| Crystal | Symmetry | System | Functional | Result | observed |
|---|---|---|---|---|---|
| CeAcF6 | P21/m | - | r2SCAN+rVV10 | modulus of rigidity 32 GPa; E 85 GPa | - |
| V2Sb | Pmmn | - | r2SCAN | maximum magnetic moment on an individual atom 2.11 μ_B; volume magnetization μ_0M 0.00 T; magnitude of the spin polarisation P at the Fermi energy 0.0 % | - |
| CsBaSbP6 | P21/m | no spin | r2SCAN+rVV10 | computed minimum direct band gap 1.81 eV | - |
| Ag5Pb2O6 | C2/m | - | r2SCAN | E_form -0.48 eV per atom | - |
| Cs2TlMnCl6 | R-3m | - | r2SCAN+U | total magnetic moment per atom 0.00 Bohr magnetons per atom | - |
| LiIr2P2 | P3121 | - | r2SCAN | total magnetic moment per atom 0.00 Bohr magnetons per atom | - |
| MgMn3As2 | P-62m | - | r2SCAN | calculated density 5.75 g cm⁻³; energy above the lowest-energy combination of other phases 94 meV atom⁻¹; crystal binding energy relative to isolated atoms 3.23 eV per atom; density of states at the Fermi level 0.32 per eV per atom | - |
| scandium oxysulphide | P63/mmc | - | PBE | modulus of rigidity 67.3 GPa; E 174 GPa | - |
| Ag2HgO2 | P43212 | - | r2SCAN | calculated density 9.19 g cm⁻³; energy above the lowest-energy combination of other phases -19 meV atom⁻¹; crystal binding energy relative to isolated atoms 2.65 eV per atom | - |
| Ba4(Se2)(HF2)2F4 | P-1 | - | G0W0@HSE06 | minimum direct energy gap E_g from HSE06-based G₀W₀ 4.53 eV; smallest vertical gap relative to the band gap E_g, both from HSE06-based G₀W₀ 0.00 eV | - |
| LiBa2GaS4 | P21/m | - | r2SCAN+rVV10 | calculated density 4.03 g cm⁻³; energy above the lowest-energy combination of other phases -8 meV atom⁻¹; crystal binding energy relative to isolated atoms 4.53 eV per atom | - |
| Li3AuO3 | P42/mnm | - | r2SCAN | r2SCAN-calculated ε_inf 4.04 | - |
| (SF3)(SOF2)(SO3F) | P1 | - | r2SCAN+D4 | calculated density 2.40 g cm⁻³ | - |
| O3-potassium chromite | - | - | r2SCAN | computed minimum direct band gap 2.95 eV | - |
| Ba2Pd3Zn14 | R-3m | - | r2SCAN | computed band gap E_g 0.00 eV | - |
| Hf2TeO6 | P21/c | - | r2SCAN | total magnetic moment per atom 0.00 Bohr magnetons per atom | - |
| SrGeOsO6 | P312 | - | r2SCAN | E_form -1.87 eV per atom | - |
| EuIr2P | R-3m | - | r2SCAN | incompressibility 164 GPa | - |
| LaNi2PtB | Imma | - | r2SCAN | computed band gap E_g 0.00 eV | - |
| LaBiOSe2 | R-3m | - | r2SCAN+rVV10 | calculated density 6.97 g cm⁻³; energy above the lowest-energy combination of other phases 19 meV atom⁻¹; crystal binding energy relative to isolated atoms 4.93 eV per atom | - |
| NaCo2O4 | P21/m | element: Na | r2SCAN+U | average binding energy of the Na atoms 4.36 eV per atom; average voltage for full Na extraction 4.36 V; volume expansion on Na insertion, relative to the empty host 19.8 %; energy above the convex hull of competing phases for the host emptied of all sodium 187 meV atom⁻¹ | - |
| LiBiCl4 | I41/a | - | r2SCAN | total magnetic moment per atom 0.00 Bohr magnetons per atom | - |
| Ca2In | Pnma | - | r2SCAN | calculated density 3.36 g cm⁻³; energy above the lowest-energy combination of other phases -2 meV atom⁻¹; crystal binding energy relative to isolated atoms 2.66 eV per atom; density of states at the Fermi level 0.65 per eV per atom | - |
| NaEuO2 | R-3m | - | r2SCAN | calculated density 5.93 g cm⁻³; crystal binding energy relative to isolated atoms 4.80 eV per atom | - |
| KVTcO5 | P21/m | - | r2SCAN+U | E_form -2.17 eV per atom | - |
| RbCo2F7 | I41/amd | - | r2SCAN+U | E_form -2.35 eV per atom | - |
| BaBiBS4 | P21/m | - | HSE06 | computed minimum direct band gap 2.38 eV | BaBiBS4 (C2/m): band gap 2.34 eV (experimental value quoted from Geng et al.) |
| ordered Cs0.5Na0.5AgTe | P-6m2 | - | r2SCAN+rVV10 | calculated density 5.54 g cm⁻³ | - |
| NaBaCl3 | Cmcm | - | r2SCAN+rVV10 | volume per atom 26.7 Å³ per atom | - |
| YTiTaO6 | Pc | - | r2SCAN | calculated density 6.52 g cm⁻³; energy above the lowest-energy combination of other phases 2 meV atom⁻¹; crystal binding energy relative to isolated atoms 7.24 eV per atom | - |
| LuCoGe2 | Cmcm | - | r2SCAN | volume per atom 16.9 Å³ per atom | - |
| SrMnO3 | Pm-3m | - | r2SCAN+U | incompressibility 189 GPa | SrMnO3 (4-layer polytype, P63/mmc): bulk modulus 115.6 GPa (powder, synchrotron XRD in diamond anvil cell) |